Q: What does HSE give for CrSn₂ (P6₂22, hexagonal) ((0001) biaxial strain, ε = +0.75%)?
A: The electronic DOS in a window of about ±0.2 eV centered on the Fermi energy is 0.432 states/eV per atom, the spin polarization around the Fermi energy is -10.97 % and the highest spin magnetic moment among all atomic sites is 3.739 μB.

Task: estimate the r²SCAN result for Ni₂Ag₄Cu₃Sn₃ (P3m1, trigonal).
Answer: mean atomic volume 16.0 Å³/atom

Task: estimate the SevenNet-l3i5 (machine-learned potential) result for manganese aluminum (Pm3̄m, cubic).
Answer: mean atomic volume 12.8 Å³/atom

Task: estimate the optPBE-vdW result for Co₃PdNi₄ (Pmm2, orthorhombic).
Answer: electronic DOS in a window of about ±0.2 eV centered on the Fermi energy 1.151 states/eV per atom, spin polarization around the Fermi energy -73.93 % and highest spin magnetic moment among all atomic sites 1.717 μB

Task: estimate the MACE-MPA-0 (machine-learned potential) result for SbScO₃ (R3m, rhombohedral).
Answer: lowest q = 0 optical phonon frequency ν_opt (minus sign if imaginary) 182.6 cm-1

Task: estimate the r2SCAN+rVV10 result for Co₂B₃ (P6₃/mmc, hexagonal).
Answer: electronic DOS in a window of about ±0.2 eV centered on the Fermi energy 0.442 states/eV per atom

Q: What does HSE give for V₂MoCrN₄ (P6̄m2, hexagonal) (in the Ta₂MoCrN₄ lattice)?
A: The electronic DOS in a window of about ±0.2 eV centered on the Fermi energy is 0.394 states/eV per atom.

Task: estimate the r²SCAN result for Sn₃Pb₃STe₅ (Cm, monoclinic).
Answer: mean atomic volume 33.0 Å³/atom

Q: What does HSE give for Sc3IrGaAl2SnGe (Ima2)?
A: The formation enthalpy is -0.89 eV atom⁻¹.

Task: estimate the GGA-PBEsol result for Ag₂YAsO₄ (P2/m, monoclinic).
Answer: optical reflectivity at a wavelength of 589 nm 28.25 %, real part of the complex refractive index at 589 nm 2.837, extinction coefficient at 589 nm 1.046, real part of the complex refractive index at 193 nm 1.818 and extinction coefficient at 193 nm 1.439

Task: estimate the r²SCAN result for Ca₃FeRuO₈ (R3m, rhombohedral).
Answer: ρ 4.004 g/cm³, mean nearest-neighbor separation 1.877 Å, a 5.496 Å, lattice parameter c 19.27 Å and avg. 1NN shell distance (Ca site) 2.601 Å

Task: estimate the GGA-PBEsol result for tetragonal scheelite lutetium niobate ((001) biaxial strain, ε = +2.4%).
Answer: mean atomic volume 12.1 Å³/atom

Q: What does HSE give for AuSbS₂ (Pnma, orthorhombic) (3 GPa)?
A: The absorption edge at α = 10 μm⁻¹ is 2.215 eV, the optical reflectivity at a wavelength of 589 nm is 38.08 %, the real part of the complex refractive index at 589 nm is 4.209, the extinction coefficient at 589 nm is 0.236, the real part of the complex refractive index at 193 nm is 2.040 and the extinction coefficient at 193 nm is 1.821.

Task: estimate the TASK result for Mg2Cd6S7Se (P3m1).
Answer: reciprocal of the direction-averaged inverse hole effective mass 0.593 m_e

Task: estimate the HSE result for Cs2AlGaC4O12 (P-1).
Answer: a 4.765 Å, b-axis lattice constant 7.391 Å, lattice parameter c 8.262 Å, ρ 3.704 g/cm³ and mean nearest-neighbor separation 1.521 Å

Q: What does WC give for NiGaO₃ (P6₃/mmc, hexagonal)?
A: The electronic DOS in a window of about ±0.2 eV centered on the Fermi energy is 0.270 states/eV per atom, the spin polarization around the Fermi energy is 99.87 % and the highest spin magnetic moment among all atomic sites is 0.790 μB.

Q: What does HSE give for CuAg₂Sn₄ (C2/m, monoclinic)?
A: The formation enthalpy is 0.06 eV atom⁻¹.

Q: What does r²SCAN give for Pt₃PdNi₄ (Pmm2, orthorhombic)?
A: The mean atomic volume is 13.1 Å³/atom.

Task: estimate the HSE result for WSi (P4/nmm, tetragonal) (remark: doubtful: it includes the strain energy of another functional's geometry).
Answer: formation enthalpy -0.26 eV atom⁻¹

Task: estimate the GGA-PBEsol result for VHfCN (R3m, rhombohedral).
Answer: mean atomic volume 10.2 Å³/atom

Task: estimate the LDA result for CdI2-type silicon disulfide (2 GPa).
Answer: mean atomic volume 16.6 Å³/atom
Measurements on SiS2 (I-42d) at ambient pressure find a volume of 21.34 Å³/atom (diffraction).

Q: What does HSEsol give for Sb2S2Se (R-3m)?
A: The electron effective mass m* is 0.19 m_e.

Task: estimate the HSE result for TiVSi (P4/nmm, tetragonal).
Answer: electronic DOS in a window of about ±0.2 eV centered on the Fermi energy 0.424 states/eV per atom

Task: estimate the r2SCAN+D3(BJ) result for C₈H₁₈N₂Te₄ (C2/m, monoclinic) (0.5 GPa).
Answer: electron effective mass m* 1.42 m_e

Q: What does GGA-PBEsol give for Fe3Al2 (Fdd2) (-1.6% biaxial strain in the (010) plane) (remark: doubtful)?
A: The E(ε) − E(0) is 6.164 meV/atom.

Q: What does r²SCAN give for Cs3Na6SbAs2O12 (I222) (+3% shear strain between [010] and [001])?
A: The E(ε) − E(0) is 0.760 meV/atom and the shearing stress (τ) is 0.468 GPa.

Q: What does WC give for PtAgCuAl (Pmmm) (+0.75% shear strain between [010] and [100])?
A: The electronic DOS in a window of about ±0.2 eV centered on the Fermi energy is 0.377 states/eV per atom and the Fermi-surface average of v_F is 6.993 10⁵ m/s.

Q: What does LDA give for Nb₃WC₂N₂ (P3m1, trigonal)?
A: The electronic DOS in a window of about ±0.2 eV centered on the Fermi energy is 0.258 states/eV per atom.

Q: What does rVV10 give for HfZrPtS₆ (Cm, monoclinic)?
A: The formation enthalpy is -1.24 eV atom⁻¹.

Task: estimate the r²SCAN result for ScPdSn (P6̄2m, hexagonal) (+2% uniaxial strain parallel to [0001]).
Answer: mean atomic volume 19.6 Å³/atom

Task: estimate the HSE result for Ba₂NiAg₃Si₂ (P3m1, trigonal).
Answer: calculated E_gap 0.00 eV

Task: estimate the LDA result for Ta₂RuCo (P4/mmm, tetragonal).
Answer: net magnetization 0.00 Bohr magnetons per atom